First-principles data

formula, space group, case, method, remark, result, expt.
W3TeO12, R-3, -, hybrid DFT (HSE06), -, median optical transition energy 5.870 eV, -
NaTiAlTaO6, R3, -, DFT-PBEsol, -, magnetic moment 0.1 μB/atom, -
Ru2IrSi3, P4/mmm, -, HSEsol, -, calculated E_gap 0.0 eV, -
RbLiH2Cl4, I222, -, AM05, -, reciprocal of the direction-averaged inverse hole effective mass 1.933 mₑ, -
Au4Cu2Zn3, -, "slab cut parallel to the (001) plane, approximately 12 Å thick, indexed in the unit cell of the ordered structure", HISS, -, calculated E_gap 0.0 eV, -
Pd3Te, I-4, -, hybrid DFT (HSE06), doubtful: it includes the strain energy of another functional's geometry, ΔE_f -0.5 eV per atom, -
CaIrO4, P21/c, "(010) surface, 7.7 Å film", DFT (r2SCAN), -, magnetic moment 0.2 μB/atom, -
CrTaC2, P4/mmm, "(110) surface, 10.8 Å film", r²SCAN+SOC, doubtful: it includes the strain energy of another functional's geometry, surface energy σ 1.8 J/m², -
SbSe2, C2/m, "isolated sheet, 2L", rMGGAC, -, IP 5.4 eV, -
Mg2Sc2Au2AgZn, P-4m2, "V_{Mg}[0], pure-element reservoirs, 32-atom supercell", PET-MAD-S 1.6 (machine-learned potential), -, ΔE_f 1.5 eV, -
ZrTa2WC4(100) surface, I-4m2, 6.7 Å thick film, hybrid DFT (HSE06), doubtful: it includes the strain energy of another functional's geometry, surface energy σ 1.5 J/m², -
Ti3IrRh2, P4/mmm, "substitutional vanadium impurity at the titanium site (next to 8 Rh and 4 Ti), 1/12 substitution", v2-sregTM, -, density of states within about 0.4 eV of the Fermi energy 0.993 states/eV per atom; near-E_F spin polarization 2.34 %; largest on-site spin moment 1.433 μ_B, -
α-sodium metavanadate(001) surface, C2/c, 11.1 Å thick film, DFT (r2SCAN), -, electron affinity χ 3.8 eV, -
Fe2Co3Ni2(11-20) surface, R3m, 4.9 Å thick film, DFT-PBEsol, -, surface energy σ 2.8 J/m², -
TaMoN2(11-20) surface, P-6m2, 4.3 Å thick film, r²SCAN+SOC, -, work function 3.8 eV, -
molybdenum trioxide-II, P2_1/m, -, DSH, -, calculated largest gap near E_F 4.124 eV; calculated HOMO-LUMO energy gap ΔE_HL 4.124 eV, "MoO3 (orthorhombic alpha-MoO3, Pnma): band gap = 3.2 eV"
Fr3HCl2, P-3m1, "Ba_{Fr} (next to 3 Cl and 3 H), 1/12 substitution", DFT-PBEsol, "doubtful: the moment doesn't fit the electron count, so bands are partly filled on this k-mesh", total spin magnetic moment of the cell 0.778 μ_B; largest on-site spin moment 0.044 μ_B, -
SrPdAg4, P-6m2, "V_{Sr}[0], supercell size: 36 atoms", DFT (r2SCAN), -, mean radial shift ⟨Δr⟩ of the defect's first neighbours (negative if inward) -0.049 Å; largest displacement magnitude among host-lattice atoms 0.363 Å, -
CsFeGaF6, P312, "(11-20) surface, 10.8 Å film", PBEsol+DMFT, -, highest long-lived on-site d-electron moment in the paramagnetic (PM) phase 3.926 μ_B; maximum instantaneous local moment of a d shell 3.935 μ_B, -
β-Si3N4, P63/m, "Ir substituting for Si, 1 in 18", hybrid DFT (HSE06), -, lattice parameter a 7.576 Å; unit cell dimension c 2.918 Å; mean dopant-site bond length (CN = 4) 1.959 Å; relative change in mean atomic volume 1.340 %, -
RhPtSi, F-43m, "Al_{Pt}, 1/8 substitution", DFT (r2SCAN), -, density of states within about 0.4 eV of the Fermi energy 0.242 states/eV per atom, -
Ta4AuC2As, P-6m2, "Sb_{As}, 1/4 substitution", rev-vdW-DF2, -, density of states within about 0.4 eV of the Fermi energy 0.372 states/eV per atom, -
CoNiAl6, P-6m2, "Zn substituting for Al (next to 3 Ni), 16.7% Zn", DFT (r2SCAN), -, lattice parameter a 4.131 Å; unit cell dimension c 7.464 Å; mean dopant-site bond length (CN = 3) 2.385 Å; relative change in mean atomic volume -0.660 %, -
PtAl3, Pnma, "(010) surface, 11.5 Å film", DFT (r2SCAN), -, density of states within about 0.2 eV of the Fermi energy 0.263 states/eV per atom, -
GaB2P2Sb, P3m1, -, PET-MAD-S 1.6 (machine-learned potential), -, elastic stiffness coefficient c44 73.14 GPa; ν_VRH 0.202; calculated Vickers hardness (empirical relation) 12.10 GPa; longitudinal sound velocity v_l (polycrystalline) 6.814 km s⁻¹; shear sound speed (polycrystalline) 4.162 km s⁻¹; Debye temperature from elastic constants 538.0 K, -
B2 IrAl, -, "Au_{Al}, 1/16 substitution", v2-sregTM, -, density of states within about 0.4 eV of the Fermi energy 0.192 states/eV per atom, -
YRhPt, C2/m, -, MS-B86bl, -, density of states within about 0.4 eV of the Fermi energy 0.738 states/eV per atom, -
Cr3Al4(100) surface, I4/mmm, 6.0 Å thick film, DFT-PBEsol, -, mean nearest-neighbour distance 2.437 Å; distance between the top and bottom atomic planes of the slab 5.144 Å, -
Mn2FeGe, P4/mmm, "substitutional vanadium impurity at the manganese site, 1/16 substitution", PET-OMat-S (machine-learned potential), -, substitution energy -0.2 eV, -
Ta4Ru5Zn(110) surface, P4/mmm, 8.9 Å thick film, vdW-DF3-opt1, -, work function 4.8 eV, -
Sc2SbTe(11-20) surface, P6_3/mmc, 6.1 Å thick film, HSE12s, -, calculated E_gap 0.0 eV, -
ordered Hf0.6Zr0.4C, I4/mmm, -, r²SCAN+SOC, -, density of states within about 0.2 eV of the Fermi energy 0.117 states/eV per atom, -